First-principles data

3R-MoSe2 (space group R3m), -2.4% uniaxial strain along [0001] by r2SCAN+D3(BJ) => a 3.311 Å, unit cell dimension c 18.99 Å, volumetric mass density 7.015 g/cm³, average nearest-neighbor distance ⟨d_NN⟩ 2.525 Å, minimum first-shell distance around Se 2.524 Å, d_max from Se to its first coordination shell 2.526 Å; vs measured: unstrained MoSe2 (2H, P63/mmc): density 6.9 g/cm³; unstrained MoSe2 (3R, R3m): a = 3.292, c = 19.392 Å
NaS (space group P-1) by HSE06 => a 4.636 Å, unit cell dimension b 4.869 Å, unit cell dimension c 5.473 Å, volumetric mass density 1.838 g/cm³, average nearest-neighbor distance ⟨d_NN⟩ 2.453 Å; vs measured: NaS (α, Na2O2 type, P-62m): density 2.01 g/cm³
Na2TlNbO4 (space group I-42m), -1% biaxial strain in the (001) plane by r2SCAN => a 5.826 Å, unit cell dimension c 7.764 Å, volumetric mass density 5.132 g/cm³, average nearest-neighbor distance ⟨d_NN⟩ 2.087 Å, minimum first-shell distance around Na 2.303 Å, d_max from Na to its first coordination shell 2.303 Å
La3SnO (space group Imm2, No. 44) by PBEsol => a 4.312 Å, unit cell dimension b 5.151 Å, unit cell dimension c 12.12 Å, volumetric mass density 6.804 g/cm³, average nearest-neighbor distance ⟨d_NN⟩ 2.601 Å
MnPd2Pb (space group Fm-3m) by r2SCAN => a 6.513 Å, volumetric mass density 11.42 g/cm³, average nearest-neighbor distance ⟨d_NN⟩ 2.820 Å, minimum first-shell distance around Pd 2.820 Å, d_max from Pd to its first coordination shell 2.820 Å
MgZn2O3 (space group I4/mmm), -0.8% biaxial strain in the (001) plane by r2SCAN => a 2.984 Å, unit cell dimension c 12.85 Å, volumetric mass density 5.894 g/cm³, average nearest-neighbor distance ⟨d_NN⟩ 2.110 Å, minimum first-shell distance around Zn 2.110 Å, d_max from Zn to its first coordination shell 2.159 Å
BiSbV2O8 (space group P2, No. 3), +4.5% isotropic strain within the (100) plane by r2SCAN => a 5.329 Å, unit cell dimension b 5.887 Å, unit cell dimension c 6.860 Å, volumetric mass density 4.358 g/cm³, average nearest-neighbor distance ⟨d_NN⟩ 1.763 Å, minimum first-shell distance around V 1.676 Å
AlBNP (space group P3m1, No. 156), -1% [1-100] uniaxial strain by r2SCAN => a 3.135 Å, unit cell dimension c 5.311 Å, volumetric mass density 3.022 g/cm³, average nearest-neighbor distance ⟨d_NN⟩ 1.767 Å, minimum first-shell distance around N 1.607 Å, d_max from N to its first coordination shell 1.607 Å
YAl2 (space group P6/mmm, No. 191), +2% isotropic strain within the (0001) plane by r2SCAN => a 4.605 Å, unit cell dimension c 3.495 Å, volumetric mass density 3.696 g/cm³, average nearest-neighbor distance ⟨d_NN⟩ 2.833 Å, minimum first-shell distance around Y 3.182 Å, d_max from Y to its first coordination shell 3.495 Å; vs measured: unstrained YAl2 (Fd-3m): density 3.933 g/cm³ (X-ray density)
CaTe (space group P63/mmc), +0.5% uniaxial strain along [1-100] by r2SCAN => a 4.475 Å, unit cell dimension c 7.642 Å, volumetric mass density 4.216 g/cm³, average nearest-neighbor distance ⟨d_NN⟩ 3.208 Å, minimum first-shell distance around Te 3.208 Å, d_max from Te to its first coordination shell 3.213 Å; vs measured: unstrained CaTe (B1, Fm-3m): density 4.33 g/cm³
Lu2Si2O7 (space group C2/m, No. 12), pressurized to 8 GPa by r2SCAN => a 6.699 Å, unit cell dimension b 8.604 Å, unit cell dimension c 4.651 Å, volumetric mass density 6.548 g/cm³, average nearest-neighbor distance ⟨d_NN⟩ 1.712 Å, minimum first-shell distance around O 1.605 Å; vs measured: Lu2Si2O7 (C2/m): a = 6.762, b = 8.835, c = 4.711 Å (293 K, X-ray diffraction, on the paper's own axes); Lu2Si2O7 (thortveitite type, monoclinic, C2/m) at ambient pressure: density 6.23 g/cm³
ordered Sn0.5Ge0.5 (space group P-6m2, No. 187), -0.75% [0001] uniaxial strain by r2SCAN => a 4.321 Å, unit cell dimension c 7.085 Å, volumetric mass density 5.545 g/cm³, average nearest-neighbor distance ⟨d_NN⟩ 2.560 Å, minimum first-shell distance around Ge 2.471 Å, d_max from Ge to its first coordination shell 2.649 Å
Hf3TiIn (space group Imm2), +3% uniaxial strain along [100] by r2SCAN => a 3.355 Å, unit cell dimension b 4.015 Å, unit cell dimension c 15.75 Å, volumetric mass density 10.93 g/cm³, average nearest-neighbor distance ⟨d_NN⟩ 2.990 Å, minimum first-shell distance around In 3.066 Å
Zr2VN3 (space group C2/m, No. 12) by r2SCAN => a 5.522 Å, unit cell dimension b 9.433 Å, unit cell dimension c 3.208 Å, volumetric mass density 6.724 g/cm³, average nearest-neighbor distance ⟨d_NN⟩ 2.228 Å, avg. distance from V to its 6 NNs 2.237 Å
NiSiO3 (space group R-3, No. 148) by HSE06 => a 4.702 Å, unit cell dimension c 13.62 Å, volumetric mass density 5.149 g/cm³, average nearest-neighbor distance ⟨d_NN⟩ 1.808 Å, minimum first-shell distance around Si 1.759 Å, d_max from Si to its first coordination shell 1.815 Å
ordered AlSnSe1.5S0.5 (space group Fmm2, No. 42), -1.5% [010] uniaxial strain by r2SCAN => a 6.214 Å, unit cell dimension b 11.00 Å, unit cell dimension c 11.99 Å, volumetric mass density 4.539 g/cm³, average nearest-neighbor distance ⟨d_NN⟩ 2.501 Å, minimum first-shell distance around Se 2.406 Å
Y4RuNi (space group I422, No. 97) by r2SCAN => a 6.852 Å, unit cell dimension c 6.171 Å, volumetric mass density 5.907 g/cm³, average nearest-neighbor distance ⟨d_NN⟩ 2.950 Å, avg. distance from Ni to its 10 NNs 2.977 Å
ordered Mg0.5Hg0.5Te (space group P3m1, No. 156), pressurized to 3 GPa by r2SCAN => a 4.515 Å, unit cell dimension c 7.349 Å, volumetric mass density 6.145 g/cm³, average nearest-neighbor distance ⟨d_NN⟩ 2.750 Å, minimum first-shell distance around Hg 2.788 Å, d_max from Hg to its first coordination shell 2.792 Å
Na2NiZnO4 (space group P2/m), -1.2% uniaxial strain along [100] by r2SCAN => a 5.190 Å, unit cell dimension b 2.941 Å, unit cell dimension c 5.516 Å, volumetric mass density 4.867 g/cm³, average nearest-neighbor distance ⟨d_NN⟩ 2.034 Å, minimum first-shell distance around Ni 1.905 Å
orthorhombic tridymite (SiO2) (space group C222_1, No. 20), -0.5% isotropic strain within the (001) plane by HSE06 => a 5.005 Å, unit cell dimension b 8.813 Å, unit cell dimension c 8.344 Å, volumetric mass density 2.169 g/cm³, average nearest-neighbor distance ⟨d_NN⟩ 1.606 Å, minimum first-shell distance around O 1.602 Å; vs measured: SiO2 (C2221): a = 5.034, b = 8.755, c = 8.212 Å (diffraction, on the paper's own axes); unstrained SiO2 (α-tridymite, C2221): density 2.26 g/cm³
TeO2 (space group Fdd2) by HSE06 (remark: doubtful: two programs disagree under PBEsol) => a 8.258 Å
Mo3S2SeTe3 (space group Cm) by r2SCAN+D3(BJ) => a 13.55 Å, unit cell dimension b 3.376 Å, unit cell dimension c 10.85 Å, volumetric mass density 6.804 g/cm³, average nearest-neighbor distance ⟨d_NN⟩ 2.517 Å, cell angle beta (conventional cell) 126.8 °
3R-MoS2, pressurized to 1 GPa by rev-vdW-DF2 => a 3.163 Å, unit cell dimension c 18.13 Å, volumetric mass density 5.077 g/cm³, average nearest-neighbor distance ⟨d_NN⟩ 2.406 Å, minimum first-shell distance around Mo 2.406 Å, d_max from Mo to its first coordination shell 2.407 Å; vs measured: MoS2 (3R, R3m) at ambient pressure: density 5.0098 g/cm³ (single crystal); MoS2 (3R-MoS2 type, R3m) at ambient pressure: a = 3.166 Å
Ni2SiO4 (space group Fd-3m, No. 227), +3% isotropic strain within the (111) plane by HSE06 => a 8.147 Å, volumetric mass density 5.155 g/cm³, average nearest-neighbor distance ⟨d_NN⟩ 1.783 Å, minimum first-shell distance around Si 1.663 Å, d_max from Si to its first coordination shell 1.670 Å, out-of-plane strain ε_⊥ for the (111) orientation -2.354 %; vs measured: unstrained Ni2SiO4 (spinel, Fd-3m): a = 8.042 Å (X-ray powder diffraction), density 5.35 g/cm³
BaZn2AlSn (space group Fmm2) by r2SCAN (remark: doubtful: the k-mesh, or the interpolation on it, may be too coarse) => a 6.552 Å, unit cell dimension b 6.589 Å
Co2C (space group Pnnm) by r2SCAN => a 4.320 Å, unit cell dimension b 4.323 Å, unit cell dimension c 2.851 Å, volumetric mass density 8.101 g/cm³, average nearest-neighbor distance ⟨d_NN⟩ 1.881 Å, minimum first-shell distance around C 1.881 Å; vs measured: a = 4.447, b = 4.371, c = 2.897 Å (X-ray powder diffraction, on the paper's own axes), density 7.76 g/cm³
AlAsO4 (space group P3_121, No. 152) by HSE06 => a 5.107 Å, unit cell dimension c 11.33 Å, volumetric mass density 3.229 g/cm³, average nearest-neighbor distance ⟨d_NN⟩ 1.681 Å, minimum first-shell distance around Al 1.746 Å, d_max from Al to its first coordination shell 1.750 Å; vs measured: a = 5.028, c = 11.228 Å (low-quartz type, single crystal, 300 K, single-crystal X-ray diffraction), density 3.36 g/cm³ (trigonal, 293 K, X-ray density)
h-MgO (space group P6_3/mmc, No. 194), -0.75% isotropic strain within the (11-20) plane by r2SCAN => a 3.467 Å, unit cell dimension c 4.143 Å, volumetric mass density 3.080 g/cm³, average nearest-neighbor distance ⟨d_NN⟩ 2.009 Å, minimum first-shell distance around O 2.009 Å, d_max from O to its first coordination shell 2.072 Å; vs measured: unstrained MgO (periclase, Fm-3m): density 3.58 g/cm³ (298 K)
ordered In0.8Ga0.2As0.8Sb0.2 (space group R3m, No. 160) by r2SCAN => a 4.324 Å, unit cell dimension c 52.94 Å, volumetric mass density 5.524 g/cm³, average nearest-neighbor distance ⟨d_NN⟩ 2.608 Å
TiPt5 (space group Cmmm, No. 65) by r2SCAN => a 3.878 Å, unit cell dimension b 11.81 Å, unit cell dimension c 3.968 Å, volumetric mass density 18.70 g/cm³, average nearest-neighbor distance ⟨d_NN⟩ 2.718 Å
Y3Ru2Ni (space group P4/mmm) by r2SCAN => a 3.403 Å, unit cell dimension c 10.05 Å, volumetric mass density 7.527 g/cm³, average nearest-neighbor distance ⟨d_NN⟩ 2.915 Å, minimum first-shell distance around Y 2.898 Å, d_max from Y to its first coordination shell 2.966 Å
Ga3P2As (space group I-4m2), -3% biaxial strain in the (001) plane by r2SCAN => a 3.788 Å, unit cell dimension c 16.97 Å, volumetric mass density 4.720 g/cm³, average nearest-neighbor distance ⟨d_NN⟩ 2.354 Å, minimum first-shell distance around As 2.403 Å, d_max from As to its first coordination shell 2.403 Å